Calculated properties

CsTmO2 (space group R-3m), on the lattice of RbTmO2
functional: DFT-HSE06
theoretical band gap: 0.00 eV

Ga4Bi2SeS (space group I-4m2)
functional: DFT-HSE06
theoretical band gap: 0.00 eV

Au2ScYSi2 (space group P3m1, No. 156)
functional: DFT-HSE06
theoretical band gap: 0.00 eV

NbTaCN (space group R-3m, No. 166), +3.6% uniaxial strain along [0001], other dimensions held
functional: DFT-PBEsol
theoretical band gap: 0.00 eV

body-centered cubic Ge (space group Im-3m, No. 229)
functional: AM05
theoretical band gap: 0.00 eV

Mg4LaAl3 (space group P4/mmm), -1% biaxial strain in the (100) plane
functional: DFT-r2SCAN
theoretical band gap: 0.00 eV

Zr3GeAs (space group Cmcm)
functional: LDA (VWN)
theoretical band gap: 0.00 eV

Mg8Pd2Ag4SnSi (space group C2/m)
functional: DFT (LDA)
theoretical band gap: 0.00 eV

coloradoite (HgTe), -1% biaxial strain in the (110) plane
functional: DFT-HSE06
theoretical band gap: 0.00 eV
lab value: unstrained HgTe (F-43m): band gap = 0 eV (a semimetal, at an unstated temperature)

NaCl-type GaAs, on the lattice of GaP
functional: HSEsol+SOC
theoretical band gap: 0.00 eV
lab value: unstrained GaAs (sphalerite, F-43m): band gap = 1.43 eV (at Γ)

SnIr (space group R-3m, No. 166)
functional: optB88-vdW
theoretical band gap: 0.00 eV

GaRhRuMn (space group R3m, No. 160), at 3 GPa
functional: PBEsol+DMFT
theoretical band gap: 0.00 eV

ZrS3 (space group P21/m), -2.25% uniaxial strain along [001], other dimensions held
functional: rev-vdW-DF2
theoretical band gap: 1.08 eV
lab value: unstrained ZrS3 (ZrSe3 type, P21/m): optical gap = 2.2 eV (optical absorption)

NiFr2F6 (space group Fm-3m, No. 225)
functional: DFT-HSE06
theoretical band gap: 4.45 eV

BiOBr, sheet, on the lattice of BiOCl
functional: DFT-r2SCAN
theoretical band gap: 2.96 eV

Ag2CdZn3Ga2S8 (space group P1), -1.5% uniaxial strain along [010]
functional: HSEsol
theoretical band gap: 2.53 eV

Ti2LaNaO6 (space group P4/mmm, No. 123), on the lattice of NaLaZr2O6
functional: DFT-r2SCAN
theoretical band gap: 1.92 eV

C51H33Cl3O4S4 (space group P1), at 2 GPa
functional: DD-RSH-CAM
theoretical band gap: 4.62 eV

Mo4Cr3WMn4In4 (space group P-43m)
functional: DFT-PBEsol
theoretical band gap: 0.00 eV

Mn2Lu2O3Se2 (space group I4/mmm, No. 139)
functional: DFT-r2SCAN
remark: not the ground state
theoretical band gap: 0.19 eV

Ag3AsS4 (space group Pmn21), at 1.5 GPa
functional: DFT-HSE06
theoretical band gap: 1.76 eV

InBaTe2F (space group P4/mmm, No. 123)
functional: DFT-PBEsol
theoretical band gap: 0.00 eV

ordered Mg0.5Zn0.5S (space group P-4m2, No. 115), +1.5% biaxial strain in the (001) plane, other dimensions held
functional: DFT (LDA)
theoretical band gap: 2.43 eV

C28H16N2 (space group C2/c, No. 15)
functional: HSE06+D3(BJ)
remark: doubtful: the cell isn't fully relaxed
theoretical band gap: 2.16 eV